Relaxed structures from a DFT study of interstitial Fe in Pb2ZrTiO6 (R3m)

They can include metastable forms and reference structures, such as a clean host or a free molecule. Learned potentials proposed many of the starting structures, and made any amorphous part.

A periodic cell (FeO36Pb12Ti6Zr6, charge +2, atomic moments summing to 2 μB), relaxed in r2SCAN with forces of up to 0.27 eV/Å left:
61
Lattice="5.7339 -6.621 -4.7477 -2.867 8.2762 -4.7477 5.7339 6.621 4.7477" pbc="T T T"
O 4.203 2.432 -7.618
Fe 1.389 4.112 -6.405
Ti 2.943 1.614 -6.305
O 4.238 0.785 -5.266
O 2.736 3.295 -5.324
O 1.379 5.699 -5.345
O 7.123 5.69 -5.316
O 4.335 5.783 -5.284
O 5.648 -1.693 -5.222
Pb 3.092 -1.54 -4.923
Pb 5.785 3.509 -4.895
Zr 2.873 4.961 -3.953
Zr 5.806 0.093 -3.892
Zr 8.597 5.045 -3.878
Pb 6.229 -3.023 -3.002
O 4.2 -0.854 -2.871
O 4.28 4.008 -2.887
O 7.001 4.143 -2.868
O 2.75 6.688 -2.887
O 8.457 6.778 -2.867
O 4.206 8.986 -2.882
O 7.241 -0.852 -2.809
O 5.642 1.763 -2.823
O 1.29 4.131 -2.798
O 1.51 9.04 -2.81
O 7.136 9.137 -2.688
Pb 3.11 1.79 -2.559
Pb 8.76 1.699 -2.472
Pb 0.217 6.602 -2.52
Pb 5.818 6.702 -2.449
Ti 2.862 -1.582 -1.556
Ti 8.667 -1.625 -1.522
Ti 0.071 3.325 -1.537
Ti 5.795 3.328 -1.536
Ti 2.86 8.292 -1.546
O 4.257 2.501 -0.577
O 5.586 4.959 -0.559
O 1.429 7.413 -0.579
O 2.809 -0.03 -0.524
O 8.593 -0.035 -0.512
O 1.35 2.464 -0.466
O 7.116 2.484 -0.528
O 10.016 2.461 -0.516
O 4.277 7.448 -0.519
O 7.188 7.366 -0.536
O 2.889 9.902 -0.513
O 4.248 12.457 -0.519
Pb 3.13 5.01 -0.201
Pb 5.887 -0.033 -0.121
Pb 0.191 0.096 -0.149
Pb 5.345 9.727 0.047
Zr 2.97 1.626 0.844
Zr 8.586 1.662 0.766
Zr 5.835 6.585 0.854
O 2.856 3.399 1.865
O 7.224 5.593 1.903
O 4.249 5.712 1.904
O 5.631 8.306 1.97
O 4.253 10.686 1.989
O 8.619 3.282 2.055
Pb 5.808 3.383 2.287

A periodic cell (FeO36Pb12Ti6Zr6, charge +2, atomic moments summing to 3.9 μB), relaxed in r2SCAN with forces of up to 0.34 eV/Å left:
61
Lattice="5.7339 -6.621 -4.7477 -2.867 8.2762 -4.7477 5.7339 6.621 4.7477" pbc="T T T"
O 4.207 2.428 -7.58
Fe 1.415 4.117 -6.389
Ti 2.959 1.593 -6.268
O 4.249 0.777 -5.258
O 2.76 3.267 -5.254
O 1.378 5.749 -5.283
O 7.142 5.716 -5.308
O 5.625 -1.716 -5.184
O 4.345 5.792 -5.246
Pb 3.084 -1.649 -4.863
Pb 5.779 3.473 -4.864
Zr 5.781 0.084 -3.876
Zr 2.885 4.959 -3.907
Zr 8.585 5.039 -3.858
Pb 6.24 -3.007 -3.041
O 6.995 4.152 -2.858
O 2.752 6.687 -2.858
O 4.2 8.978 -2.858
O 7.234 -0.853 -2.805
O 4.185 -0.826 -2.839
O 5.631 1.78 -2.844
O 4.285 4.023 -2.839
O 1.299 4.139 -2.758
O 8.472 6.768 -2.842
O 1.506 9.023 -2.82
O 7.155 9.127 -2.784
Pb 8.738 1.643 -2.478
Pb 3.09 1.766 -2.544
Pb 0.181 6.572 -2.515
Pb 5.825 6.717 -2.445
Ti 8.652 -1.65 -1.501
Ti 2.839 -1.572 -1.508
Ti 0.049 3.313 -1.542
Ti 5.764 3.34 -1.527
Ti 2.833 8.28 -1.526
O 4.253 2.482 -0.568
O 1.411 7.401 -0.571
O 2.82 -0.022 -0.51
O 8.612 -0.029 -0.535
O 7.1 2.477 -0.542
O 9.987 2.458 -0.542
O 5.594 4.956 -0.533
O 4.253 7.438 -0.503
O 7.159 7.398 -0.539
O 2.855 9.892 -0.497
O 4.272 12.405 -0.525
O 1.316 2.461 -0.423
Pb 3.128 5.051 -0.183
Pb 5.797 -0.064 -0.097
Pb 0.071 0.155 -0.081
Pb 5.293 9.706 0.056
Zr 8.511 1.634 0.747
Zr 2.95 1.625 0.858
Zr 5.837 6.583 0.873
O 2.852 3.4 1.886
O 7.212 5.6 1.933
O 4.238 5.723 1.901
O 8.643 3.308 1.962
O 5.637 8.316 1.97
O 4.272 10.699 1.983
Pb 5.796 3.406 2.302

A periodic cell (FeO36Pb12Ti6Zr6, charge +4, atomic moments summing to 3.8 μB), relaxed in r2SCAN:
61
Lattice="5.7339 -6.621 -4.7477 -2.867 8.2762 -4.7477 5.7339 6.621 4.7477" pbc="T T T"
O 4.189 2.388 -7.573
Fe 1.358 4.086 -6.38
Ti 2.931 1.543 -6.291
O 2.654 3.328 -5.342
O 1.345 5.589 -5.341
O 7.097 5.638 -5.32
O 4.287 5.779 -5.291
O 5.649 -1.699 -5.21
O 4.201 0.763 -5.231
Pb 3.106 -1.607 -4.899
Pb 5.795 3.459 -4.874
Zr 5.768 0.088 -3.864
Zr 2.882 4.973 -3.883
Zr 8.572 5.039 -3.882
Pb 6.243 -2.97 -2.865
O 4.29 4.003 -2.879
O 7.019 4.089 -2.853
O 2.707 6.689 -2.85
O 8.406 6.778 -2.853
O 4.208 8.948 -2.88
O 4.208 -0.924 -2.84
O 7.211 -0.902 -2.807
O 5.614 1.731 -2.766
O 1.3 4.088 -2.77
O 1.532 9.106 -2.798
O 7.145 9.245 -2.689
Pb 8.726 1.708 -2.536
Pb 3.052 1.793 -2.52
Pb 0.183 6.538 -2.477
Pb 5.759 6.68 -2.442
Ti 2.797 -1.562 -1.548
Ti 8.674 -1.634 -1.502
Ti 0.049 3.308 -1.475
Ti 5.752 3.324 -1.534
Ti 2.848 8.279 -1.511
O 4.202 2.533 -0.553
O 5.576 4.977 -0.578
O 1.385 7.461 -0.553
O 8.642 -0.051 -0.507
O 2.851 -0.046 -0.503
O 7.056 2.488 -0.474
O 9.951 2.488 -0.548
O 7.135 7.412 -0.543
O 4.257 7.461 -0.483
O 2.923 9.9 -0.488
O 4.235 12.479 -0.518
O 1.304 2.417 -0.434
Pb 3.093 4.967 -0.178
Pb 5.764 -0.027 -0.08
Pb 0.142 0.107 -0.134
Pb 5.357 9.711 0.125
Zr 8.489 1.61 0.703
Zr 5.814 6.552 0.849
Zr 2.919 1.601 0.876
O 2.773 3.391 1.875
O 7.241 5.59 1.899
O 4.248 5.658 1.916
O 5.574 8.314 1.932
O 4.273 10.676 1.938
O 8.681 3.211 2.088
Pb 5.747 3.319 2.297

A periodic cell (FeO36Pb12Ti6Zr6), relaxed in r2SCAN with forces of up to 0.16 eV/Å left:
61
Lattice="5.7339 -6.621 -4.7477 -2.867 8.2762 -4.7477 5.7339 6.621 4.7477" pbc="T T T"
O 4.244 2.457 -7.584
Fe 1.437 4.059 -6.352
Ti 2.794 1.694 -6.287
O 4.267 0.72 -5.313
O 1.384 5.767 -5.27
O 4.34 5.784 -5.312
O 7.153 5.759 -5.284
O 5.641 -1.698 -5.197
O 2.876 3.248 -5.193
Pb 3.011 -1.472 -4.896
Pb 5.649 3.442 -4.816
Zr 5.762 0.067 -3.884
Zr 2.77 4.939 -3.927
Zr 8.563 4.984 -3.859
Pb 6.12 -3.081 -2.941
O 5.607 1.804 -2.881
O 4.383 4.168 -2.885
O 2.975 6.72 -2.894
O 8.673 6.732 -2.88
O 1.537 9.018 -2.867
O 4.226 9.071 -2.861
O 4.184 -0.798 -2.842
O 7.262 -0.777 -2.801
O 7.06 4.095 -2.821
O 7.217 9.061 -2.754
O 1.376 4.112 -2.71
Pb 3.001 1.677 -2.484
Pb -0.16 6.583 -2.46
Pb 5.533 6.576 -2.481
Pb 8.725 1.611 -2.44
Ti 2.781 8.254 -1.552
Ti 2.872 -1.671 -1.527
Ti 8.641 -1.64 -1.476
Ti 0.038 3.311 -1.544
Ti 5.763 3.316 -1.506
O 2.745 0.004 -0.554
O 10.01 2.447 -0.553
O 4.248 2.479 -0.603
O 1.429 7.412 -0.566
O 2.857 9.914 -0.563
O 8.567 -0.016 -0.494
O 7.101 2.448 -0.522
O 5.592 4.942 -0.527
O 7.212 7.346 -0.515
O 4.281 7.435 -0.549
O 4.258 12.422 -0.541
O 1.346 2.474 -0.431
Pb 0.185 0.028 -0.118
Pb 5.886 -0.006 -0.084
Pb 2.995 4.999 -0.103
Pb 5.351 9.73 -0.084
Zr 8.63 1.686 0.845
Zr 2.932 1.628 0.855
Zr 5.795 6.596 0.872
O 2.937 3.418 1.874
O 7.21 5.623 1.893
O 4.213 5.796 1.922
O 8.67 3.353 2.03
O 5.712 8.328 1.965
O 4.353 10.779 1.974
Pb 5.774 3.329 2.309

A periodic cell (FeO36Pb12Ti6Zr6, atomic moments summing to 2.1 μB), relaxed in r2SCAN with forces of up to 0.21 eV/Å left:
61
Lattice="5.7339 -6.621 -4.7477 -2.867 8.2762 -4.7477 5.7339 6.621 4.7477" pbc="T T T"
O 4.282 2.387 -7.597
Ti 2.781 1.649 -6.312
Fe 1.465 4.087 -6.338
O 4.285 0.752 -5.293
O 4.369 5.787 -5.261
O 7.177 5.77 -5.299
O 2.858 3.262 -5.214
O 5.579 -1.741 -5.128
O 1.426 6.023 -5.14
Pb 3.046 -1.506 -4.908
Pb 5.623 3.462 -4.821
Zr 5.779 0.085 -3.914
Zr 2.745 4.937 -3.915
Zr 8.558 4.987 -3.863
Pb 6.172 -3.05 -3.026
O 5.604 1.795 -2.856
O 4.374 4.173 -2.889
O 3.034 6.711 -2.861
O 7.245 8.942 -2.876
O 1.516 8.964 -2.876
O 4.15 -0.751 -2.848
O 7.213 -0.847 -2.803
O 7.041 4.101 -2.833
O 8.721 6.664 -2.81
O 4.232 9.069 -2.827
O 1.352 4.127 -2.682
Pb 3.06 1.616 -2.531
Pb 5.513 6.548 -2.52
Pb -0.176 6.735 -2.522
Pb 8.756 1.612 -2.433
Ti 0.029 3.327 -1.558
Ti 2.795 8.261 -1.557
Ti 2.895 -1.656 -1.498
Ti 8.632 -1.644 -1.482
Ti 5.784 3.308 -1.506
O 2.721 0.06 -0.592
O 4.233 2.508 -0.601
O 1.437 7.393 -0.571
O 8.54 -0.017 -0.53
O 9.994 2.412 -0.546
O 7.102 2.491 -0.498
O 5.573 4.949 -0.53
O 4.28 7.44 -0.524
O 7.216 7.376 -0.49
O 2.875 9.899 -0.546
O 4.308 12.378 -0.52
O 1.29 2.481 -0.37
Pb 3.06 5.008 -0.165
Pb 5.856 -0.084 -0.103
Pb 0.127 0.118 -0.14
Pb 5.309 9.714 -0.063
Zr 2.953 1.634 0.831
Zr 8.612 1.65 0.846
Zr 5.812 6.589 0.866
O 2.884 3.405 1.881
O 7.169 5.594 1.92
O 4.197 5.78 1.898
O 8.708 3.352 2.033
O 5.692 8.316 1.983
O 4.316 10.687 1.972
Pb 5.812 3.403 2.306

A periodic cell (FeO36Pb12Ti6Zr6, charge +1, atomic moments summing to 1 μB), relaxed in r2SCAN with forces of up to 0.12 eV/Å left:
61
Lattice="5.7339 -6.621 -4.7477 -2.867 8.2762 -4.7477 5.7339 6.621 4.7477" pbc="T T T"
O 4.247 2.435 -7.594
Fe 1.421 4.082 -6.38
Ti 2.828 1.639 -6.29
O 4.267 0.765 -5.305
O 2.798 3.282 -5.271
O 1.386 5.775 -5.28
O 4.352 5.778 -5.279
O 7.153 5.751 -5.298
O 5.629 -1.702 -5.206
Pb 3.056 -1.531 -4.887
Pb 5.673 3.474 -4.82
Zr 5.771 0.078 -3.88
Zr 2.786 4.962 -3.918
Zr 8.558 5.004 -3.856
Pb 6.189 -3.049 -2.988
O 4.18 -0.818 -2.859
O 4.307 4.069 -2.887
O 2.927 6.701 -2.864
O 8.634 6.73 -2.851
O 7.229 -0.83 -2.8
O 5.639 1.778 -2.834
O 1.331 4.107 -2.751
O 7.014 4.132 -2.832
O 1.533 9.02 -2.844
O 4.236 9.033 -2.848
O 7.219 9.051 -2.767
Pb 8.764 1.594 -2.461
Pb 3.055 1.757 -2.517
Pb -0.088 6.625 -2.468
Pb 5.583 6.631 -2.476
Ti 2.867 -1.628 -1.511
Ti 8.637 -1.645 -1.487
Ti 0.043 3.317 -1.541
Ti 5.79 3.315 -1.507
Ti 2.796 8.266 -1.537
O 4.25 2.483 -0.592
O 1.417 7.41 -0.577
O 2.784 -0.016 -0.531
O 8.567 -0.012 -0.522
O 10.002 2.445 -0.539
O 7.101 2.48 -0.491
O 5.574 4.957 -0.545
O 4.275 7.434 -0.533
O 7.196 7.368 -0.523
O 2.863 9.9 -0.527
O 4.27 12.403 -0.53
O 1.342 2.468 -0.447
Pb 5.881 -0.021 -0.077
Pb 0.171 0.083 -0.108
Pb 3.062 5.021 -0.148
Pb 5.317 9.74 -0.028
Zr 8.61 1.658 0.833
Zr 2.944 1.629 0.856
Zr 5.814 6.588 0.874
O 2.896 3.407 1.88
O 7.199 5.599 1.913
O 4.214 5.77 1.908
O 8.684 3.323 2.038
O 5.656 8.316 1.97
O 4.305 10.732 1.984
Pb 5.788 3.374 2.31

A periodic cell (FeO36Pb12Ti6Zr6, charge +1, atomic moments summing to 3 μB), relaxed in r2SCAN with forces of up to 0.23 eV/Å left:
61
Lattice="5.7339 -6.621 -4.7477 -2.867 8.2762 -4.7477 5.7339 6.621 4.7477" pbc="T T T"
O 4.253 2.436 -7.586
Fe 1.451 4.059 -6.358
Ti 2.826 1.645 -6.281
O 4.274 0.732 -5.306
O 4.363 5.767 -5.272
O 7.163 5.759 -5.308
O 5.612 -1.722 -5.188
O 2.895 3.241 -5.182
O 1.405 5.841 -5.233
Pb 3.045 -1.556 -4.871
Pb 5.626 3.472 -4.842
Zr 5.755 0.092 -3.891
Zr 2.789 4.958 -3.902
Zr 8.535 5.007 -3.861
Pb 6.217 -3.022 -3.03
O 4.179 -0.817 -2.851
O 4.323 4.091 -2.853
O 8.689 6.717 -2.852
O 1.541 9.006 -2.855
O 7.213 -0.854 -2.817
O 5.618 1.79 -2.848
O 7.011 4.135 -2.829
O 2.983 6.708 -2.848
O 4.248 9.04 -2.839
O 7.224 9.024 -2.81
O 1.341 4.1 -2.734
Pb 3.058 1.754 -2.531
Pb -0.138 6.648 -2.488
Pb 5.588 6.65 -2.474
Pb 8.744 1.59 -2.441
Ti 2.876 -1.627 -1.509
Ti 8.648 -1.648 -1.49
Ti 0.038 3.317 -1.541
Ti 5.776 3.326 -1.512
Ti 2.782 8.258 -1.545
O 4.242 2.499 -0.584
O 1.426 7.4 -0.57
O 2.76 0.003 -0.541
O 8.543 -0.019 -0.534
O 9.998 2.443 -0.548
O 7.097 2.473 -0.512
O 5.574 4.961 -0.529
O 7.187 7.386 -0.531
O 4.28 7.456 -0.517
O 2.888 9.901 -0.525
O 4.291 12.396 -0.533
O 1.323 2.472 -0.422
Pb 3.082 5.022 -0.169
Pb 5.863 -0.045 -0.094
Pb 0.154 0.072 -0.102
Pb 5.266 9.706 0.002
Zr 2.956 1.618 0.847
Zr 8.597 1.667 0.807
Zr 5.819 6.582 0.878
O 2.869 3.413 1.866
O 7.196 5.618 1.923
O 4.2 5.78 1.899
O 8.638 3.347 1.991
O 5.647 8.325 1.958
O 4.307 10.72 1.963
Pb 5.839 3.371 2.308

A periodic cell (FeO36Pb12Ti6Zr6, charge +3, atomic moments summing to 2.9 μB), relaxed in r2SCAN with forces of up to 0.33 eV/Å left:
61
Lattice="5.7339 -6.621 -4.7477 -2.867 8.2762 -4.7477 5.7339 6.621 4.7477" pbc="T T T"
O 4.198 2.424 -7.603
Fe 1.416 4.118 -6.399
Ti 2.955 1.58 -6.313
O 1.388 5.624 -5.351
O 4.222 0.781 -5.257
O 2.696 3.333 -5.338
O 7.137 5.686 -5.325
O 4.347 5.813 -5.264
O 5.658 -1.692 -5.221
Pb 3.149 -1.614 -4.938
Pb 5.846 3.462 -4.898
Zr 5.799 0.097 -3.873
Zr 2.914 4.972 -3.917
Zr 8.603 5.055 -3.889
Pb 6.246 -3.001 -3.05
O 4.228 -0.877 -2.854
O 4.282 4.005 -2.858
O 7 4.168 -2.867
O 2.718 6.69 -2.879
O 8.42 6.799 -2.867
O 4.212 8.971 -2.862
O 7.278 -0.842 -2.823
O 5.654 1.778 -2.829
O 1.297 4.116 -2.801
O 1.525 9.054 -2.831
O 7.163 9.25 -2.706
Pb 8.772 1.673 -2.496
Pb 3.102 1.792 -2.548
Pb 0.21 6.581 -2.516
Pb 5.816 6.656 -2.461
Ti 2.826 -1.571 -1.556
Ti 0.074 3.322 -1.557
Ti 8.651 -1.635 -1.503
Ti 5.781 3.34 -1.544
Ti 2.851 8.291 -1.526
O 4.273 2.478 -0.571
O 5.597 4.977 -0.57
O 1.396 7.433 -0.585
O 7.145 7.434 -0.559
O 2.87 -0.053 -0.513
O 8.688 -0.03 -0.514
O 1.345 2.441 -0.467
O 7.108 2.502 -0.518
O 10.006 2.483 -0.518
O 4.237 7.43 -0.492
O 2.843 9.888 -0.483
O 4.278 12.426 -0.531
Pb 0.108 0.166 -0.168
Pb 3.13 5.057 -0.183
Pb 5.773 -0.015 -0.087
Pb 5.332 9.715 0.046
Zr 8.506 1.629 0.716
Zr 5.858 6.583 0.845
Zr 2.945 1.626 0.851
O 2.871 3.392 1.88
O 7.249 5.579 1.902
O 4.291 5.68 1.894
O 8.726 3.243 2.05
O 5.614 8.303 1.973
O 4.258 10.703 1.993
Pb 5.71 3.417 2.279

A periodic cell (FeO36Pb12Ti6Zr6, charge +3, atomic moments summing to 4.8 μB), relaxed in r2SCAN:
61
Lattice="5.7339 -6.621 -4.7477 -2.867 8.2762 -4.7477 5.7339 6.621 4.7477" pbc="T T T"
O 4.231 2.394 -7.591
Fe 1.384 4.088 -6.412
Ti 2.966 1.575 -6.281
O 4.259 0.773 -5.264
O 2.755 3.287 -5.308
O 1.378 5.707 -5.316
O 7.137 5.68 -5.336
O 4.336 5.785 -5.283
O 5.659 -1.725 -5.173
Pb 3.086 -1.617 -4.855
Pb 5.782 3.492 -4.884
Zr 5.789 0.096 -3.896
Zr 2.886 4.966 -3.907
Zr 8.589 5.057 -3.888
Pb 6.265 -2.975 -2.922
O 4.199 -0.855 -2.857
O 4.312 4.022 -2.883
O 7.034 4.111 -2.879
O 2.756 6.689 -2.863
O 4.207 8.972 -2.899
O 7.209 -0.912 -2.822
O 5.628 1.749 -2.809
O 1.32 4.103 -2.767
O 8.472 6.764 -2.849
O 1.515 9.052 -2.81
O 7.171 9.151 -2.799
Pb 3.096 1.772 -2.556
Pb 8.727 1.715 -2.528
Pb 0.215 6.637 -2.523
Pb 5.816 6.729 -2.459
Ti 5.77 3.345 -1.552
Ti 2.841 -1.56 -1.528
Ti 8.686 -1.631 -1.518
Ti 0.066 3.333 -1.491
Ti 2.882 8.301 -1.532
O 8.62 -0.03 -0.56
O 4.234 2.536 -0.572
O 9.972 2.465 -0.587
O 5.608 4.978 -0.578
O 1.431 7.439 -0.566
O 2.869 -0.021 -0.517
O 7.092 2.493 -0.537
O 7.184 7.395 -0.55
O 4.298 7.472 -0.518
O 2.954 9.9 -0.502
O 4.268 12.452 -0.539
O 1.307 2.437 -0.421
Pb 3.126 5.011 -0.211
Pb 5.792 -0.067 -0.109
Pb 0.088 0.167 -0.085
Pb 5.38 9.757 0.121
Zr 8.507 1.631 0.706
Zr 2.954 1.622 0.847
Zr 5.836 6.58 0.844
O 2.783 3.403 1.861
O 7.231 5.616 1.91
O 4.25 5.682 1.878
O 5.605 8.342 1.899
O 4.3 10.678 1.917
O 8.64 3.281 1.978
Pb 5.838 3.398 2.283

A periodic cell (FeO36Pb12Ti6Zr6, charge +6, atomic moments summing to 2.1 μB), relaxed in r2SCAN with forces of up to 0.13 eV/Å left:
61
Lattice="5.7339 -6.621 -4.7477 -2.867 8.2762 -4.7477 5.7339 6.621 4.7477" pbc="T T T"
O 2.944 0.255 -7.634
O 4.09 2.743 -7.561
Fe 1.337 4.107 -6.394
Ti 2.913 1.551 -6.226
O 1.429 5.636 -5.409
O 4.354 5.563 -5.362
O 5.528 -1.656 -5.259
O 2.534 3.301 -5.286
O 7.225 5.84 -5.342
O 4.341 0.986 -5.242
Pb 2.964 -1.635 -4.887
Pb 5.817 3.372 -4.85
Zr 5.716 0.028 -3.853
Zr 2.882 4.951 -3.862
Zr 8.537 5.112 -3.877
O 4.263 3.876 -2.896
O 4.096 9.164 -2.916
O 3.052 -3.344 -2.753
O 7.091 -1.125 -2.828
O 4.081 -0.728 -2.804
O 5.899 1.731 -2.802
O 1.217 4.226 -2.819
O 6.984 4.268 -2.843
O 2.978 6.688 -2.844
Pb 6.465 -3.246 -2.692
O 1.437 8.955 -2.724
Pb 2.974 1.761 -2.568
Pb 8.584 1.759 -2.614
O 7.058 9.21 -2.626
Pb 0.153 6.544 -2.454
Pb 5.725 6.669 -2.437
Ti 8.762 -1.604 -1.551
Ti 2.795 -1.552 -1.549
Ti 5.747 3.337 -1.535
Ti 2.845 8.283 -1.524
Ti 0.01 3.333 -1.425
O 4.347 2.364 -0.577
O 10.065 2.352 -0.553
O 5.491 5.007 -0.59
O 8.391 -0.081 -0.506
O 7.189 2.672 -0.51
O 7.307 7.24 -0.512
O 1.555 7.285 -0.504
O 4.446 7.665 -0.533
O 4.397 12.201 -0.522
O 2.67 -0.089 -0.426
O 1.401 2.558 -0.442
O 2.856 9.881 -0.437
Pb 2.974 5.006 -0.204
Pb 5.855 -0.095 -0.142
Pb 0.14 0.241 -0.136
Pb 5.29 9.846 0.176
Zr 8.499 1.608 0.679
Zr 3.041 1.594 0.814
Zr 5.787 6.59 0.857
O 2.944 3.404 1.844
O 4.103 5.885 1.876
O 5.773 8.394 1.864
O 4.204 10.606 1.949
O 7.125 5.513 1.969
Pb 5.845 3.236 2.274

A periodic cell (FeO36Pb12Ti6Zr6, charge +6, atomic moments summing to 3.8 μB), relaxed in r2SCAN with forces of up to 0.15 eV/Å left:
61
Lattice="5.7339 -6.621 -4.7477 -2.867 8.2762 -4.7477 5.7339 6.621 4.7477" pbc="T T T"
O 2.946 0.254 -7.635
O 4.119 2.753 -7.546
Fe 1.374 4.161 -6.443
Ti 2.906 1.56 -6.242
O 4.354 5.567 -5.407
O 1.433 5.666 -5.434
O 5.471 -1.617 -5.306
O 2.544 3.336 -5.323
O 7.229 5.89 -5.326
O 4.319 1.013 -5.229
Pb 2.933 -1.636 -4.915
Pb 5.849 3.34 -4.864
Zr 5.708 0.015 -3.876
Zr 2.891 4.941 -3.866
Zr 8.573 5.103 -3.903
O 7.07 -1.205 -2.897
O 4.291 3.893 -2.923
O 7.002 4.272 -2.854
O 3.002 6.683 -2.87
O 4.109 9.163 -2.913
O 3.063 -3.309 -2.787
O 4.066 -0.69 -2.828
O 5.901 1.723 -2.822
O 1.248 4.227 -2.789
O 1.457 8.915 -2.791
Pb 6.546 -3.308 -2.731
O 7.1 9.256 -2.681
Pb 3.029 1.706 -2.62
Pb 8.614 1.751 -2.622
Pb 0.175 6.549 -2.473
Pb 5.738 6.647 -2.446
Ti 2.756 -1.546 -1.568
Ti 5.761 3.343 -1.56
Ti 8.764 -1.612 -1.549
Ti 2.864 8.298 -1.518
Ti -0.011 3.354 -1.427
O 4.334 2.385 -0.611
O 10.029 2.385 -0.587
O 5.507 5.014 -0.614
O 4.362 12.286 -0.552
O 8.375 -0.063 -0.543
O 2.627 -0.026 -0.496
O 7.179 2.679 -0.514
O 1.532 7.289 -0.54
O 7.273 7.298 -0.527
O 4.402 7.64 -0.517
O 2.793 9.908 -0.493
O 1.333 2.677 -0.288
Pb 2.985 5.001 -0.231
Pb 5.851 -0.112 -0.14
Pb 0.126 0.224 -0.131
Pb 5.404 9.817 0.17
Zr 8.49 1.614 0.671
Zr 3.07 1.589 0.788
Zr 5.767 6.598 0.856
O 3.014 3.378 1.869
O 7.122 5.512 1.918
O 4.088 5.892 1.864
O 5.808 8.367 1.924
O 4.227 10.593 1.904
Pb 5.831 3.242 2.26

A periodic cell (FeO36Pb12Ti6Zr6, charge +5, atomic moments summing to 2.9 μB), relaxed in r2SCAN with forces of up to 0.12 eV/Å left:
61
Lattice="5.7339 -6.621 -4.7477 -2.867 8.2762 -4.7477 5.7339 6.621 4.7477" pbc="T T T"
O 4.195 2.362 -7.572
Fe 1.326 4.05 -6.36
Ti 2.922 1.535 -6.287
O 2.652 3.329 -5.349
O 1.313 5.554 -5.324
O 7.074 5.586 -5.333
O 4.231 5.787 -5.323
O 5.708 -1.687 -5.23
O 4.191 0.739 -5.224
Pb 3.109 -1.61 -4.88
Pb 5.754 3.468 -4.884
Zr 5.776 0.115 -3.875
Zr 2.865 4.984 -3.87
Zr 8.554 5.039 -3.886
O 4.303 4.022 -2.892
O 7.053 4.019 -2.871
O 4.213 8.925 -2.909
O 4.288 -1.047 -2.841
O 7.216 -0.872 -2.792
O 1.301 4.02 -2.817
O 2.679 6.693 -2.824
O 8.396 6.767 -2.848
O 1.546 9.177 -2.773
Pb 6.187 -2.871 -2.724
O 5.574 1.711 -2.73
O 7.141 9.236 -2.682
Pb 8.689 1.74 -2.559
Pb 3 1.83 -2.506
Pb 0.15 6.559 -2.471
Pb 5.733 6.703 -2.453
Ti 2.798 -1.566 -1.527
Ti 8.721 -1.615 -1.53
Ti 5.745 3.323 -1.538
Ti 2.862 8.268 -1.532
Ti 0.041 3.307 -1.432
O 9.944 2.527 -0.55
O 5.604 4.982 -0.596
O 8.686 -0.066 -0.503
O 2.914 -0.044 -0.499
O 1.314 2.374 -0.479
O 7.038 2.461 -0.47
O 4.179 2.585 -0.535
O 7.128 7.44 -0.54
O 1.393 7.532 -0.523
O 4.285 7.476 -0.501
O 3.067 9.923 -0.509
O 4.22 12.544 -0.51
Pb 3.079 4.934 -0.181
Pb 5.744 0.019 -0.115
Pb 0.157 0.077 -0.134
Pb 5.378 9.705 0.173
Zr 8.496 1.599 0.689
Zr 5.828 6.528 0.833
Zr 2.898 1.614 0.887
O 2.687 3.418 1.856
O 4.259 5.628 1.906
O 7.3 5.628 1.882
O 5.54 8.312 1.898
O 4.305 10.688 1.909
O 8.641 3.17 2.126
Pb 5.796 3.252 2.288

A periodic cell (FeO36Pb12Ti6Zr6, charge +5, atomic moments summing to 2.9 μB), relaxed in r2SCAN with forces of up to 0.15 eV/Å left:
61
Lattice="5.7339 -6.621 -4.7477 -2.867 8.2762 -4.7477 5.7339 6.621 4.7477" pbc="T T T"
O 4.292 2.44 -7.453
Ti 2.772 1.668 -6.246
O 5.966 -1.672 -5.296
O 4.238 0.719 -5.273
O 1.395 5.627 -5.295
O 4.363 5.735 -5.289
O 7.163 5.732 -5.278
O 2.749 3.146 -5.124
Pb 5.713 3.278 -4.865
Zr 2.947 4.922 -4.088
Zr 5.659 -0.005 -3.888
Zr 8.525 4.901 -3.837
O 7.435 -0.763 -2.891
O 5.901 1.736 -2.92
O 4.341 3.953 -2.865
O 8.675 6.752 -2.945
Pb -0.515 6.947 -2.872
O 4.319 -0.98 -2.768
O 0.115 1.844 -2.85
O 1.538 9.053 -2.821
O 7.252 9.07 -2.812
Pb 5.415 -3.312 -2.676
O 1.462 4.224 -2.656
O 7.052 4.184 -2.665
O 2.731 6.492 -2.68
O 4.269 8.887 -2.699
Pb 8.399 1.604 -2.511
Pb 2.853 1.867 -2.508
Pb 5.623 6.621 -2.432
Fe 1.5 5.686 -1.626
Ti 2.834 8.385 -1.555
Ti 2.811 -1.668 -1.503
Ti -0.121 3.208 -1.529
Ti 5.701 3.294 -1.522
Ti 8.596 -1.643 -1.417
O 4.322 2.243 -0.61
O 1.417 2.406 -0.551
O 1.429 7.227 -0.647
O 7.157 7.226 -0.64
O 8.703 -0.035 -0.477
O 7.094 2.396 -0.505
O 4.336 12.297 -0.508
O 10.073 2.503 -0.425
O 5.471 4.808 -0.367
O 4.201 7.263 -0.433
O 2.77 9.778 -0.367
O 2.904 -0.175 -0.342
Pb 5.462 0.134 -0.174
Pb 5.627 10.16 -0.195
Pb 11.244 0.036 -0.149
Pb 8.545 5.024 -0.111
Pb 3.245 5.147 0.252
Zr 2.773 1.734 0.819
Zr 8.48 1.624 0.886
Zr 5.835 6.757 0.905
O 3.066 3.515 1.784
O 8.659 3.331 1.937
O 7.298 5.702 1.91
O 4.407 5.758 2.042
O 4.406 10.756 1.962
Pb 5.676 3.489 2.238
